Simulation summary

With DFT-PBEsol, we obtain for ClO3RbU in P21/m (+1% [100] uniaxial strain) a static permittivity of 11.0.

With DFT-r2SCAN, we obtain for Wadsley–Roth Nb12O33W ((100) biaxial strain, ε = +0.5%) a volume of 13.9 Å³/atom.

With DFT-PBEsol, we obtain for BCsF2H2 in Imm2 a calculated band gap of 5.14 eV.

With MACE-MPA-0 (machine-learned potential), we obtain for Pt4Si in P4/nmm (remark: without LO-TO splitting) a top optical phonon of 367 cm-1.

Calculations on AsCo3P2Sc6 in C2 (2.5 GPa) with BEEF-vdW yield a density of states within about 0.4 eV of the Fermi level of 0.716 states/eV per atom.

With DFT-r2SCAN, we obtain for BeCd5O6 in P3m1 a mean electron mass of 0.11 m_e.

With DFT-PBEsol, we obtain for Y2Zn17 in R-3m (+2.4% biaxial strain in the (0001) plane, other dimensions held) a density of states within about 0.4 eV of the Fermi level of 0.254 states/eV per atom, an energy relative to the unstrained cell of 10.80 meV/atom and a mean in-plane stress, positive in tension of 5.149 GPa.

With HSE12s+SOC, we obtain for Ag6Cu3In2 in C2/m a density of states within about 0.4 eV of the Fermi level of 0.248 states/eV per atom.

With MACE-MPA-0 (machine-learned potential), we obtain for S3Sc2Se3Zr2 in Pm an energy of formation of -1.59 eV/atom.

With TASK, we obtain for KLuS2 in P63/mmc a hole mass (harmonic mean over directions) of 0.686 m_e.

As measured, LaN (Fm-3m) at ambient pressure has a volume of 18.50 Å³/atom (diffraction). With DFT-r2SCAN, we obtain for B1 LaN (3 GPa) a volume of 18.3 Å³/atom.

Calculations on NaO3Sb in Cmcm (-2% [010] uniaxial strain) with DFT-r2SCAN yield a mean electron mass of 0.44 m_e.

With BEEF-vdW, we obtain for MgNi12Si3 in P4/mmm a density of states within about 0.4 eV of the Fermi level of 0.886 states/eV per atom, a spin polarisation near the Fermi level of -16.34 % and a largest spin moment on one atom of 0.261 μB.

Calculations on Cd2MgO5Zn2 in I-4m2 ((001) biaxial strain, ε = -0.8%) with DFT-HSE06 yield a reflectance at 589 nm of 16.05 %, a refractive index at 589 nm of 2.319, an extinction coefficient at 589 nm of 0.184, a refractive index at 193 nm of 1.889 and an extinction coefficient at 193 nm of 0.401.

With r2SCAN-L, we obtain for Cs2RbRhO6 in Fm-3m (+1% biaxial strain in the (001) plane) (remark: doubtful: the average over energy may be far from the value at the Fermi level itself, and can even change the other way) a density of states within about 0.2 eV of the Fermi level of 1.478 states/eV per atom.

Calculations on Mo2ReS4Se2 in Cm (2 GPa) with r2SCAN+D3(BJ) yield a lattice constant a of 12.29 Å, a lattice constant b of 3.199 Å, a lattice constant c of 9.536 Å, a density of 6.817 g/cm³, a mean distance to the nearest neighbour of 2.409 Å and a shortest distance from Mo to its first shell of neighbours of 2.374 Å.

Calculations on C34H20F4O2 in P-1 (at 3 GPa) with HSE06+D3(BJ) (remark: doubtful) yield a mean electron mass of 2.20 m_e.

With DFT-r2SCAN, we obtain for CuV3Zr2 in R-3m a density of 6.828 g/cm³, a mean distance to the nearest neighbour of 2.688 Å, a lattice constant a of 5.046 Å, a lattice constant c of 13.19 Å and a mean distance from the Zr site to its 16 nearest neighbours of 3.060 Å.

With mBEEF, we obtain for Ba2O2Se2Zr in I4/mmm a volume of 22.9 Å³/atom.

Calculations on WV2O6 in C2 (spins ferromagnetic) with DFT (LDA) (remark: doubtful: it includes the strain energy of another functional's geometry) yield an energy of formation of -2.24 eV/atom.

With r2SCAN+D3(BJ), we obtain for Nb7Mo in P4/mmm (-1.5% biaxial strain in the (110) plane) a volume of 17.2 Å³/atom.

With DFT-PBEsol, we obtain for CaFSe in C2/m (remark: without LO-TO splitting) a top optical phonon of 345 cm-1.

Calculations on O6ScTaZr in P42nm (5 GPa) with DFT-r2SCAN yield a volume of 12.0 Å³/atom.

With PBEsol+DMFT, we obtain for C4Cr2TaW in C2/m a largest lasting moment of a d shell in the paramagnet of 0.962 μB, a largest instantaneous moment of a d shell of 2.090 μB and a mass enhancement of the quasiparticles of 1.975.

With rVV10, we obtain for C7H5Br2NO2 in P-1 (2 GPa) (remark: doubtful) a mean electron mass of 5.06 m_e.

Calculations on Ba2SrSb2 in P-3m1 with DFT-r2SCAN yield an elastic constant C13 of 18.19 GPa, an elastic constant C33 of 40.55 GPa, an elastic constant C44 of 16.24 GPa, a Poisson's ratio (Hill average) of 0.315, a longitudinal speed of sound in a polycrystal of 3.084 km/s and a transverse speed of sound in a polycrystal of 1.603 km/s.

Calculations on NbO5V in P4/nmm (ε = +1.5% along [100], all other strain components zero) with vdW-DF3-opt1 yield a calculated smallest direct gap of 1.329 eV.

Calculations on CW in P213 with BEEF-vdW yield a reflectance at 589 nm of 53.80 %, a refractive index at 589 nm of 3.191, an extinction coefficient at 589 nm of 3.173, a refractive index at 193 nm of 2.284 and an extinction coefficient at 193 nm of 3.147.

With HSE12s, we obtain for CRhY in P42/mmc a calculated band gap of 0.00 eV.

With DFT-PBEsol, we obtain for CoMnNi6 in Pmm2 (+0.75% [001] uniaxial strain) a net moment of 1.05 μB/atom.

With HISS, we obtain for Al6ScY2Zn6 in Fmmm (+2.4% [001] uniaxial strain) a density of states within about 0.4 eV of the Fermi level of 0.221 states/eV per atom, an energy relative to the unstrained cell of 4.990 meV/atom and a uniaxial stress, positive in tension of 3.366 GPa.

Calculations on As2BiTe3 in P-3m1 (under +1.2% shear between [1-100] and [0001]) with SCAN+rVV10 yield an energy relative to the unstrained cell of 0.460 meV/atom and a shear stress of 0.455 GPa.